{"compound": "tetragonal Ti2ZrZn", "space_group": "P4mm, No. 99", "method": "PBEsol", "bulk elastic modulus [GPa]": 114}
{"compound": "ZrTiSe2Te2", "space_group": "P2/m", "method": "rVV10", "bulk elastic modulus [GPa]": 33}
{"compound": "tetragonal MoTaNbC3", "space_group": "P4mm, No. 99", "method": "PBEsol", "bulk elastic modulus [GPa]": 340}
{"compound": "hexagonal Ti6Al2As", "space_group": "P-62m, No. 189", "method": "PET-OMAD-S (machine-learned potential)", "bulk elastic modulus [GPa]": 115}
{"compound": "tetragonal Mg2Y2HgAu3", "space_group": "I4mm, No. 107", "method": "HSE06", "bulk elastic modulus [GPa]": 72}
{"compound": "hexagonal SrCo3Ga2", "space_group": "P6/mmm, No. 191", "method": "PBEsol", "bulk elastic modulus [GPa]": 117}
{"compound": "tetragonal SrPdZnAl2", "space_group": "I4mm, No. 107", "method": "PET-OMat-S (machine-learned potential)", "bulk elastic modulus [GPa]": 59}
{"compound": "tetragonal Nb3Cr", "space_group": "P4/mmm, No. 123", "method": "HSE06", "bulk elastic modulus [GPa]": 189}
{"compound": "orthorhombic TiGaSi", "space_group": "Cmcm, No. 63", "method": "PBEsol", "bulk elastic modulus [GPa]": 129}
{"compound": "Y3FeSb", "space_group": "Pm-3m", "method": "optB88-vdW", "bulk elastic modulus [GPa]": 60}
{"compound": "orthorhombic PtAgCuAl3", "space_group": "Pmm2, No. 25", "method": "PET-OMAD-S (machine-learned potential)", "bulk elastic modulus [GPa]": 108}
{"compound": "monoclinic Ba2ZnNAs", "space_group": "P21/m, No. 11", "method": "PET-OMat-S (machine-learned potential)", "bulk elastic modulus [GPa]": 42}
{"compound": "cotunnite-type PbBr2", "space_group": "Pnma", "method": "PBEsol", "bulk elastic modulus [GPa]": 23}
{"compound": "orthorhombic TaVN2", "space_group": "Cmc21, No. 36", "method": "PBEsol", "bulk elastic modulus [GPa]": 356}
{"compound": "hexagonal LaZnCd", "space_group": "P63/mmc, No. 194", "method": "PBEsol", "bulk elastic modulus [GPa]": 55}
{"compound": "ZrSiO4", "space_group": "I41/amd", "method": "r²SCAN", "bulk elastic modulus [GPa]": 227, "measured": "bulk modulus = 233.3 GPa (zircon, 293 K, resonant ultrasound spectroscopy)"}
{"compound": "orthorhombic AgTaTe3", "space_group": "Cmcm, No. 63", "method": "PBEsol", "bulk elastic modulus [GPa]": 68}
{"compound": "In2GaAlSb4", "space_group": "Pm", "method": "PBEsol", "bulk elastic modulus [GPa]": 47}
{"compound": "orthorhombic V4CrMo5", "space_group": "Amm2, No. 38", "method": "PBEsol", "bulk elastic modulus [GPa]": 248}
{"compound": "LiTaOsSi", "space_group": "F-43m", "method": "WC", "bulk elastic modulus [GPa]": 211}
{"compound": "orthorhombic WPt2Cu", "space_group": "Pmmm, No. 47", "method": "HSE06", "bulk elastic modulus [GPa]": 267}
{"compound": "orthorhombic SrCa2Zn2", "space_group": "Cmmm, No. 65", "method": "MACE-MPA-0 (machine-learned potential)", "bulk elastic modulus [GPa]": 25}
{"compound": "monoclinic Ag2CdGeSe2S2", "space_group": "C2, No. 5", "method": "PET-MAD-S 1.6+D3(BJ) (machine-learned potential)", "bulk elastic modulus [GPa]": 52}
{"compound": "La2Zn3", "space_group": "P-3m1", "method": "PBEsol", "remark": "doubtful: two programs disagree under PBEsol", "bulk elastic modulus [GPa]": 42}